Calculated properties

Calculations on a 2D sheet of monoclinic ordered MoS0.5Se0.5Te (Cm, monoclinic) (2-layer) with rVV10 yield a cleaving energy of 0.49 J m⁻². Calculations on the (11-20) face of trigonal BaSr2Ca4 (P3m1, trigonal) (10.0 Å thick film) with HSE06 yield a D(E) averaged from about 0.2 eV below to about 0.2 eV above EF of 1.083 states/eV per atom. With SevenNet-0 (machine-learned potential), we obtain for the (11-20) face of trigonal Ni3AuInBi (P3m1, trigonal) (6.6 Å thick film) a surface energy σ of 0.65 J m⁻². With r2SCAN, we obtain for Sn on the Co site in rhombohedral Ca3ScCoO6 (R-3c, rhombohedral) (on 1 of 4 sublattice sites) a M_tot per cell of 6.999 μ_B and a largest single-site spin moment (m_max) of 2.798 μ_B. Calculations on a neutral Al vacancy (site 2 of 3) in Zr2NiAl8 (P4/mmm) (33-atom cell, from the pure elements) with LDA (remark: doubtful: it includes the strain energy of another functional's geometry) yield an energy of formation of 1.39 eV. With r2SCAN, we obtain for the (110) face of tetragonal Hf5Zn (P4/mmm, tetragonal) (6.7 Å thick film) an electron work function of 4.14 eV. Calculations on a neutral Te vacancy (site 3 of 5) in Hf4TaSe5Te5 (P3m1) (45-atom cell) with r2SCAN+D3(BJ) (remark: doubtful: the cells may differ in a second way, such as a distortion that only some of them made, so their differences needn't come from the stated change) yield a D(E) averaged from about 0.4 eV below to about 0.4 eV above EF of 0.316 states/eV per atom. With r2SCAN, we obtain for monoclinic ZrMo3Hf2Ta2C4N4 (C2/m, monoclinic) a formation enthalpy of -0.85 eV per atom. With PBEsol, we obtain for the (11-20) surface of RaCa2Sb2 (P-3m1) (10.3 Å film) an ionization energy of 3.77 eV. Calculations on La on the Y site in tetragonal Y2IrPt3Al4 (P-4m2, tetragonal) (on 1 of 8 sublattice sites) with vdW-DF-cx yield a D(E) averaged from about 0.4 eV below to about 0.4 eV above EF of 0.554 states/eV per atom. Calculations on Cd on the Tl site in rhombohedral CsTlCl2 (R3m, rhombohedral) (with 25% cadmium) with HSE06 yield a calculated widest gap in the density of states around EF of 2.225 eV, a calculated E_LUMO − E_HOMO of 1.437 eV, a M_tot per cell of 1 μ_B and a largest single-site spin moment (m_max) of 0.346 μ_B. With HSEsol, we obtain for the (010) face of monoclinic cadmium metastannate (P2_1/m, monoclinic) (8.1 Å thick film) (remark: doubtful: it includes the strain energy of another functional's geometry) a surface energy σ of 1.25 J m⁻². Calculations on Zr on the vanadium site in cubic CsVN2 (Fd-3m, cubic) (on 1 of 8 sublattice sites) with PBEsol+U (remark: doubtful) yield a M_tot per cell of 0.185 μ_B and a largest single-site spin moment (m_max) of 0.013 μ_B. With r2SCAN, we obtain for As on the Se site (5-fold site) in orthorhombic manganese monoselenide (Amm2, orthorhombic) (on 1 of 12 sublattice sites) a cell parameter a of 3.776 Å, a unit cell dimension b of 11.59 Å, a lattice parameter c of 6.415 Å, an average of the 5 shortest interatomic distances from the doping site of 2.572 Å and a ΔV_atom/V_atom of -1.785 %. Calculations on a neutral S-on-Ag antisite defect in monoclinic KMgAgS2 (P2/c, monoclinic) (40-atom supercell, referenced to the pure elements) with PET-OMat-S (machine-learned potential) yield an energy of formation of 1.09 eV. Calculations on the (100) face of orthorhombic ordered AlP0.5As0.5 (Pca2_1, orthorhombic) (10.2 Å thick film) with PBEsol yield a surface energy σ of 0.70 J m⁻². Calculations on a 2D sheet of monoclinic ordered WSe0.5Te1.5 (Cm, monoclinic) (2-layer) with MVS yield a calculated Eg^dir of 1.013 eV. Calculations on orthorhombic Cd2HgTe3 (Imm2, orthorhombic) with HSE12 yield a calculated band gap of 1.21 eV. Calculations on N substituting for O (site 1 of 7) in Al2Ti2GeO9 (C2/m) (1 in 18) with TM yield a M_tot per cell of 1 μ_B and a largest single-site spin moment (m_max) of 0.513 μ_B. With MACE-MPA-0 (machine-learned potential), we obtain for RhPt2Cu4Ni (I4/mmm) a volume per atom of 13.2 Å³/atom. With r2SCAN, we obtain for monoclinic Au4In4SnBi3 (Pm, monoclinic) a shear sound speed (polycrystalline) of 1.013 km/s and an elastic Debye temperature θD of 115.1 K. Calculations on Sb on the S site (site 4 of 5) in rhombohedral Cd2Zn5S5Se2 (R3m, rhombohedral) (on 1 of 15 sublattice sites) with r2SCAN yield a cell parameter a of 3.962 Å, a lattice parameter c of 69.28 Å, an average of the 4 shortest interatomic distances from the doping site of 2.675 Å and a ΔV_atom/V_atom of 1.634 %. Calculations on a neutral Au vacancy defect in cubic RhAuCu4 (F-43m, cubic) (24-atom supercell, referenced to the pure elements) with PBEsol yield an energy of formation of 2.23 eV. Calculations on cubic Ni3Ag5Au4In4 (P-43m, cubic) with r2SCAN yield a reflectance (589 nm) of 58.66 %, a n(589 nm) of 2.323 and an Im(ñ) at 589 nm of 3.381. With r2SCAN+D3(BJ), we obtain for S on the Se site (site 3 of 4) in trigonal ordered PtSe1.6Te0.4 (P-3m1, trigonal) (on 1 of 24 sublattice sites) a D(E) averaged from about 0.4 eV below to about 0.4 eV above EF of 0.272 states/eV per atom. With PET-OMat-S (machine-learned potential), we obtain for tetragonal Ag8P (I4/mmm, tetragonal) a formation enthalpy of 0.08 eV per atom. Calculations on tetragonal TiNbMoGa (P4mm, tetragonal) with HSEsol yield a D(E) averaged from about 0.4 eV below to about 0.4 eV above EF of 0.339 states/eV per atom. Calculations on trigonal IrCo10Ni3 (P3m1, trigonal) with SOGGA (remark: doubtful: it includes the strain energy of another functional's geometry) yield a formation enthalpy of 0.05 eV per atom. With r2SCAN, we obtain for rhombohedral Nb3V3Pt2 (R32, rhombohedral) a volume per atom of 15.5 Å³/atom. With PBEsol, we obtain for the (100) face of orthorhombic mercury(II) sulfide (Pmn2_1, orthorhombic) (3.8 Å thick film) an absorptance of the freestanding film at 589 nm of 1.130 % and an absorptance of the freestanding film at 193 nm of 5.763 %. Calculations on YbAuIn2 (Cmcm) with r2SCAN (remark: doubtful: two programs disagree under PBEsol) yield a unit cell dimension b of 10.77 Å. In the lab, it shows a = 4.559, b = 10.764, c = 7.552 Å (diffraction, on the paper's own axes). With r2SCAN+D3(BJ), we obtain for Hg on the In site in tetragonal AuAg2In (I-4m2, tetragonal) (on 1 of 8 sublattice sites) (remark: doubtful: it includes the strain energy of another functional's geometry) an energy of substitution of 0.36 eV.